Measurements on unstrained NiCl2 (R-3m) find an ordered moment of 2.11 μB (for Ni). At the HSE06 level, CdCl2-type NiCl2 [R-3m] (-2% biaxial strain in the (0001) plane) shows a maximum local spin moment of 1.624 Bohr magnetons.
Experimentally, Sn2ZnNa6 (C2/m) has a volume of 28.26 Å³/atom (293 K, diffraction). According to r2SCAN, Sn2ZnNa6 [#12] has an atomic volume of 27.8 Å³ per atom.
At the SevenNet-0 (machine-learned potential) level, B5AlSb6 [Cm] shows a ΘD (elastic) of 295.5 K.
When LiF (Fm-3m) is measured, the band gap is 13.6 eV (NaCl structure). According to GW (G0W0 from PBE), LiF [Fm-3m] has a calculated minimum direct band gap of 13.30 eV.
At the PW91 level, a two-dimensional crystal of MgI2 (magnesium iodide) shows a calculated minimum direct band gap of 3.983 eV.
According to PBE, ZrTiCrN3 [#44] (+2% (001) biaxial strain) has an atomic volume of 10.6 Å³ per atom.
According to LDA, SnMoSe2Te2 [P-6m2] has a D(E) averaged from about 0.2 eV below to about 0.2 eV above EF of 0.313 states/eV per atom.
At the GLLB-SC level, ZrGeSi2O8 [#143] (P = 2 GPa) shows an average electron effective mass of 0.75 mₑ.
At the PBEsol level, Co2PdB [#62] (fixed FeCo2B cell) shows a magnetic moment of 0.52 μB/atom.
At the r2SCAN level, Sn3Si5 [Cmm2] shows a mass density of 4.105 g/cm³, a mean nearest-neighbour (NN) spacing of 2.479 Å, a lattice parameter a of 8.218 Å, a length of lattice vector b of 8.295 Å, a cell parameter along the c axis of 5.893 Å and a Sn-site bond length averaged over the 4 nearest neighbours of 2.631 Å.
According to MACE-MPA-0 (machine-learned potential), Al2Sc5N7 [#166] has an elastic modulus C44 of 136.5 GPa, an isotropic Poisson ratio (VRH) of 0.222, a polycrystalline longitudinal sound velocity of 9.863 km/s, a speed of sound (shear waves, polycrystal) of 5.896 km/s and a ΘD (elastic) of 883.2 K.
At the PBE level, ordered Hf0.5Zr0.5O2 [#115] shows a mass density of 8.112 g/cm³, a mean nearest-neighbour (NN) spacing of 2.072 Å, a lattice parameter a of 3.605 Å, a cell parameter along the c axis of 5.255 Å and a Zr-site bond length averaged over the 4 nearest neighbours of 2.077 Å.
At the PET-OMAD-S (machine-learned potential) level, ordered InP0.5Sb0.5 [#160] shows an atomic volume of 29.8 Å³ per atom.
According to WC, RuBiO3 [#161] has a D(E) averaged from about 0.2 eV below to about 0.2 eV above EF of 0.602 states/eV per atom.
According to PET-OMat-S (machine-learned potential), Al2Ga2N3Sb [#156] has an elastic modulus C44 of 17.83 GPa.
At the r²SCAN+rVV10 level, Cd2SeTe [R3m] (-1% biaxial strain in the (0001) plane) shows a calculated bandgap energy of 0.59 eV.
According to PBE, ZnSiCl6 [#148] has a calculated minimum direct band gap of 2.244 eV.
According to PBE, Mn3Al4Si2 [C2] has a formation energy from the elements of -0.30 eV atom⁻¹.
At the PBE level, ordered Sn0.25Si0.75O2 [#65] (+1% (001) biaxial strain) shows a reciprocal of the direction-averaged inverse hole effective mass of 1.439 mₑ, an E_strained − E_unstrained of 2.014 meV atom⁻¹ and a mean in-plane stress σ∥ (positive = tensile) of 3.710 GPa.
According to SevenNet-l3i5 (machine-learned potential), In2GaN3 [P3m1] has a formation energy from the elements of -0.07 eV atom⁻¹.
According to rev-vdW-DF2, SnWSe4 [#156] has a formation energy from the elements of -0.21 eV atom⁻¹.
According to PBE, PtZrSi2 [#31] (-2.4% (010) biaxial strain) has a D(E) averaged from about 0.2 eV below to about 0.2 eV above EF of 0.248 states/eV per atom, an E_strained − E_unstrained of 13.60 meV atom⁻¹ and a mean in-plane stress σ∥ (positive = tensile) of -5.763 GPa.
According to MACE-MPA-0 (machine-learned potential), Ag3Na3Tl2Se4 [#8] has a min. optical phonon freq. at Γ (imag. as negative) of 19.40 cm-1.
At the PBEsol level, InP (indium phosphide) (+2% biaxial strain in (001), no Poisson relaxation) shows an E_strained − E_unstrained of 8.064 meV atom⁻¹ and a mean in-plane stress σ∥ (positive = tensile) of 2.743 GPa.